compound  symmetry  case  method  remark  result  experimental value
B8 MgTe  -  fluorine-for-tellurium substitution (F_Te)  the study of a defect (r2SCAN+rVV10, against HSE06's band edges)  -  E_form (mid-gap Fermi level, growth conditions favoring the defect) 0.88 eV  -
HfTi2Sn  Cmcm  -  r2SCAN  -  atomic volume 19.2 Å³ per atom  -
ordered Zn2W0.875Mo0.125O4  C2  -  r2SCAN+U  with spin-orbit coupling  energy relative to the most stable decomposition products 162 meV/atom  -
SrLaInO4  Pca21  -  r2SCAN  -  modulus of elasticity in shear 46 GPa; Young's modulus of elasticity 123 GPa  -
calcium manganese oxide (Ca5MnO6)  C2/m  -  r2SCAN+U  -  D_calc 3.66 g/cm^3; energy relative to the most stable decomposition products 16 meV/atom  -
Ta2W5  R-3m  (10-17) surface  LDA  -  surface energy σ 3.49 J/m²  -
strontium chromium molybdenum oxide (Sr2CrMoO6)  I4/m  -  r2SCAN  -  D_calc 5.83 g/cm^3; energy relative to the most stable decomposition products -13 meV/atom; crystal binding energy relative to isolated atoms 5.75 eV atom⁻¹; Fermi-level density of states 0.21 per eV per atom  -
Li2Cu3Ga intermetallic  R-3m  (01-12) surface plane  r2SCAN  -  electron work function 2.87 eV  -
Ti9GeO20  C2/m  -  HSE06  -  calculated bandgap energy 3.35 eV  -
SbSiTe3  R-3  -  DD-r2SCANH with spin-orbit coupling  -  calculated bandgap energy 0.68 eV  band gap = 0.6 eV (powder, optical absorption edge)
CaCO3  P-1  -  HSE06  -  calculated minimum direct band gap 7.08 eV; D_calc 2.71 g/cm^3; energy relative to the most stable decomposition products 13 meV/atom  CaCO3 (calcite, R-3c): density = 2.7 g/cm³
Sc6GaTe3S2  C2/m  -  r2SCAN+rVV10  -  magnetic moment per atom 0.00 μB/atom  -
gallium niobium oxide (GaNbO4)  C2/m  (40-1) surface plane  r2SCAN  -  surface energy σ 0.77 J/m²  -
SrPdCd4 intermetallic  Pmma  (102) surface plane  r2SCAN  -  surface energy σ 0.78 J/m²  -
vanadium nickel silicide (VNi7Si16)  Fm-3m  -  r2SCAN  -  modulus of elasticity in shear 60 GPa; Young's modulus of elasticity 159 GPa  -
zinc beryllium sulfide (Zn3BeS4)  I-42m  -  the study of doping limits (r2SCAN, against HSE06's band edges)  -  Fermi-level limit for hole doping, measured upward from the top of the valence band -0.21 eV; n-type Fermi-level limit below E_C 0.71 eV  -
zirconium nitride (Zr4N5)  C2/m  -  r2SCAN  -  elongation ratio of the Wulff shape 1.09; equilibrium morphology flatness 1.03; area fraction of the dominant facet family in the Wulff shape 41 %; weighted surface energy of the Wulff shape 1.392 J/m²; 5 nm particle formation energy -1.686 eV atom⁻¹; sphericity of the equilibrium crystal shape 0.87  -
MnGe2Se4  C2/m  -  r2SCAN+rVV10  -  D_calc 4.96 g/cm^3; energy relative to the most stable decomposition products 20 meV/atom; crystal binding energy relative to isolated atoms 3.64 eV atom⁻¹  -
manganese hafnium zirconium oxide (MnHf7Zr8O32)  Fmm2  -  r2SCAN  -  D_calc 7.84 g/cm^3; energy relative to the most stable decomposition products 55 meV/atom; crystal binding energy relative to isolated atoms 7.44 eV atom⁻¹  -
Sr2La2O5  Cmce  interstitial N  r2SCAN, against HSE06's band edges  -  donor ionisation energy (E_C − E_D) 3.14 eV; defect acceptor level above the valence band edge 2.15 eV; deepest defect level measured from the nearest band edge 2.15 eV  -
cadmium phosphide (Cd7P10)  Fdd2  -  r2SCAN+rVV10  -  E_form -0.15 eV atom⁻¹  -
MnFe4Ga  P-1  (10-2) surface  r2SCAN  -  surface energy σ 2.05 J/m²  -
ordered CuAlTe1.5Se0.5  C2  -  HSE06  -  calculated minimum direct band gap 2.05 eV; calculated E_g (with SOC) 1.89 eV  -
PrAg2In  Fm-3m  (110) surface  the study of adsorption in BEEF-vdW (on RPBE's structures)  -  BEEF-vdW ensemble uncertainty in the O adsorption energy 0.23 eV; σ(E_ads) of OOH from the BEEF-vdW ensemble 0.27 eV; standard deviation of E_ads(O) − E_ads(OOH) over the BEEF-vdW ensemble 0.20 eV  -